formula  symmetry  system  method  result  measured
CH₇N₇O₄  Pc  +0.75% equibiaxial strain in (001)  HSE06+D3  length of lattice vector a 3.503 Å; cell length b 7.332 Å; unit cell dimension c 13.63 Å; mass per unit volume 1.722 g/cm³; average nearest-neighbour interatomic distance 1.114 Å; minimum first-shell coordination distance d_min of N 1.006 Å  CH7N7O4 (Pc): a = 3.599 Å (single crystal, 293 K, single-crystal X-ray diffraction, on the paper's own axes)
RhGe (rhodium germanide)  Pnma  -  DFT-r2SCAN  length of lattice vector a 5.658 Å; cell length b 3.328 Å; unit cell dimension c 6.425 Å; mass per unit volume 9.638 g/cm³; average nearest-neighbour interatomic distance 2.475 Å; minimum first-shell coordination distance d_min of Rh 2.475 Å  a = 5.7, b = 3.25, c = 6.48 Å (diffraction, on the paper's own axes), density = 9.7 g/cm³ (calculated from X-ray cell)